When Ti3HfGe2Si6 (#3) is calculated with DFT-PBEsol, the DOS within ~0.4 eV of E_F is 0.364 states/eV per atom.

When ReTe2 (#205) is calculated with DFT-PBEsol (remark: doubtful), the DOS within ~0.4 eV of E_F is 0.990 states/eV per atom.

When InB5N3As3 (#8) is calculated with DFT-PBEsol (remark: doubtful), the DOS within ~0.4 eV of E_F is 0.054 states/eV per atom.

We ran DFT-PBEsol on Sn2CuPd (#164) and found that its DOS within ~0.4 eV of E_F is 0.371 states/eV per atom.

We ran DFT (r2SCAN) on Fe2CO (#166) (spin-unpolarized) and found that its DOS within ~0.4 eV of E_F is 1.151 states/eV per atom.

When ReW2NbSe8 (#156) (+4.5% [11-20]/[1-100] shear strain) is calculated with DFT (LDA), the DOS within ~0.4 eV of E_F is 0.393 states/eV per atom and the maximum atom-resolved spin moment is 0.001 Bohr magnetons.

We ran DFT (LDA) on Zr4S3Se4Te (#8) (constrained to the Mo4S3Se4Te lattice) and found that its DOS within ~0.4 eV of E_F is 0.618 states/eV per atom.

We ran DFT-PBE on mu-Fe6Ta7 and found that its DOS within ~0.4 eV of E_F is 0.994 states/eV per atom, its DOS spin polarization near E_F is -10.25 % and its maximum atom-resolved spin moment is 1.315 Bohr magnetons.

When Al2InGa3N3Sb3 (P31m) is calculated with DFT (LDA), the DOS within ~0.4 eV of E_F is 0.220 states/eV per atom.

We ran DFT-PBEsol on V2FeCuO7 (#5) and found that its DOS within ~0.4 eV of E_F is 0.470 states/eV per atom, its DOS spin polarization near E_F is -49.78 % and its maximum atom-resolved spin moment is 3.770 Bohr magnetons.

When Ta5Ti2Ru7 (P4/mmm) (+1.5% biaxial strain in the (001) plane, other dimensions held) is calculated with DFT-PBEsol, the DOS within ~0.4 eV of E_F is 0.873 states/eV per atom, the elastic strain energy is 10.87 meV per atom and the mean in-plane stress (negative in compression) is 7.823 GPa.

We ran DFT-PBEsol on CoS2 (Pa-3) (spins alternating (001) planes) and found that its DOS within ~0.4 eV of E_F is 0.755 states/eV per atom, its maximum atom-resolved spin moment is 0.000 Bohr magnetons and its total energy with respect to the ferromagnetically initialised solution is 7.07 meV per Co atom. In the lab, CoS2 (Pa-3) shows an ordered moment of 0.85 μB (for Co, neutron diffraction).